Computed values

We ran DFT (LDA) on W substituting for Hf in HfTiN2 in P4/mmm (12.5% W) and found that its lattice parameter along the a axis is 3.064 Å, its c is 4.322 Å, its ⟨d_NN⟩ (dopant site, 6-fold coordination) is 2.161 Å and its relative change in volume per atom is -0.999 %.

When monoclinic Sb₄SSe₂Te₃ in Cm is calculated with PBE+D3(BJ), the lattice parameter along the a axis is 19.43 Å, the unit-cell edge length b is 4.123 Å, the c is 7.117 Å, the ρ_calc is 6.218 g cm⁻³, the mean NN distance is 2.878 Å and the conventional unit-cell parameter β is 97.02 deg.

Experiment gives NbCoSn (F-43m) a = 5.952 Å (diffraction) and a density of 8.51 g/cm³ (half-Heusler, polycrystal, 99.86% dense, spark plasma sintered, Archimedes). When NbCoSn half-Heusler is calculated with DFT (PBEsol), the lattice parameter along the a axis is 5.891 Å, the ρ_calc is 8.790 g cm⁻³, the mean NN distance is 2.551 Å and the shortest interatomic distance is 2.551 Å.

When Sn on the In site (Sn_In) in tetragonal Sc₄InN₅ in I4/m (on 1 of 4 sublattice sites) is calculated with DFT (r2SCAN), the lattice parameter along the a axis is 7.172 Å, the c is 4.539 Å, the ⟨d_NN⟩ (dopant site, 6-fold coordination) is 2.244 Å and the relative change in volume per atom is -0.381 %.

When rhombohedral CaSiGe in R3m is calculated with DFT (r2SCAN), the lattice parameter along the a axis is 3.901 Å, the c is 15.80 Å, the ρ_calc is 3.368 g cm⁻³, the mean NN distance is 2.680 Å and the shortest interatomic distance is 2.475 Å.

We ran PBE+D3(BJ) on As on the S site (As_S) (site 3 of 3) in trigonal Hf₂TiS₃Se₃ in P3m1 (8.33% As-doped) and found that its lattice parameter along the a axis is 3.592 Å, its c is 17.46 Å, its ⟨d_NN⟩ (dopant site, 3-fold coordination) is 2.533 Å and its relative change in volume per atom is -0.047 %.

When Zn substituting for Hg (site 2 of 3) in CdHg2Te3 in P2 (1 in 8) is calculated with DFT (LDA), the lattice parameter along the a axis is 6.409 Å, the unit-cell edge length b is 6.412 Å, the c is 10.12 Å, the ⟨d_NN⟩ (dopant site, 4-fold coordination) is 2.632 Å and the relative change in volume per atom is -1.779 %.

When rhombohedral SnGeSeTe in R3m is calculated with DFT (PBEsol), the lattice parameter along the a axis is 4.174 Å, the c is 20.85 Å, the ρ_calc is 6.301 g cm⁻³, the mean NN distance is 2.852 Å and the shortest interatomic distance is 2.851 Å.